First-principles data

CaSrHf2O6 (Amm2) | MACE-MPA-0 (machine-learned potential) | energy of formation -3.48 eV/atom
Ca2BiNbO6 (P4/mmm) | DFT (PBE) | energy of formation -2.10 eV/atom
Ba4PbTi5O15 (P4/mmm) | DFT (PBE) | energy of formation -2.93 eV/atom
HfZr2VN4 (P4mm) | MACE-MPA-0 (machine-learned potential) | energy of formation -1.55 eV/atom
Pb3Ge5 (P3m1) | PET-OMat-S (machine-learned potential) (remark: doubtful: it relaxed to a cell whose proportions differ from the given one's by over 8%) | energy of formation 0.20 eV/atom
Ge7C5 (R3) | PET-OMat-S (machine-learned potential) | energy of formation 0.54 eV/atom
Bi2RuAlO6 (P4/mmm) | r2SCAN meta-GGA (remark: doubtful: it includes the strain energy of another functional's geometry) | energy of formation -1.52 eV/atom
Sr2AlTaSe6 (C2/m) | MACE-MPA-0 (machine-learned potential) | energy of formation -1.15 eV/atom
MgCdZn3O5 (R3m) | DFT (PBEsol) (remark: doubtful: it includes the strain energy of another functional's geometry) | energy of formation -1.60 eV/atom
MgSiN2 (P-6m2) | r2SCAN meta-GGA (remark: doubtful) | energy of formation -0.63 eV/atom
SnSi2CGe2 (P3m1) | PET-MAD-S 1.6 (machine-learned potential) | energy of formation 0.24 eV/atom
YAl2BSb4 (P3m1) | PET-OMAD-S (machine-learned potential) | energy of formation 0.09 eV/atom
LiSbCr2O6 (Cmm2) | PBE+U | energy of formation -1.90 eV/atom
NaAuCl2 (Amm2) | PBE+D4 (remark: doubtful: it includes the strain energy of another functional's geometry) | energy of formation -0.85 eV/atom
In2Ga5N2Sb5 (Cm) | PET-OMAD-S (machine-learned potential) (remark: doubtful: it relaxed to a cell whose proportions differ from the given one's by over 8%) | energy of formation -0.02 eV/atom
HfZr2TiO8 (Amm2) | MACE-MPA-0 (machine-learned potential) | energy of formation -3.40 eV/atom
Cd5HgS6 (P3m1) | LAK (remark: doubtful: it includes the strain energy of another functional's geometry) | energy of formation -0.77 eV/atom
Heusler FeCo2Ge (Fm-3m) | DFT-LDA | energy of formation -0.17 eV/atom; vs measured: formation enthalpy -0.12 eV per atom (give or take 0.022, at 298 K, by direct synthesis calorimetry)
In7GaGeSe7 (P3m1) | r2SCAN+rVV10 | energy of formation -0.47 eV/atom
Pd2Cu2InGa (P-6m2) | DFT (PBE) | energy of formation -0.29 eV/atom
ZrTaTi2Si4 (Cmmm) | PET-OMat-S (machine-learned potential) | energy of formation -0.45 eV/atom
NaLaHf2O6 (P4/mmm) | LAK (remark: doubtful: it includes the strain energy of another functional's geometry) | energy of formation -3.63 eV/atom
BiSe (P63/mmc) | DFT (PBE) (remark: doubtful: it includes the strain energy of another functional's geometry) | energy of formation -0.13 eV/atom; vs measured: BiSe (P-3m1): formation enthalpy -44 kJ/mol (298.15 K, solution calorimetry)
TaVC2 (R-3m) | PET-OMat-S (machine-learned potential) | energy of formation -0.52 eV/atom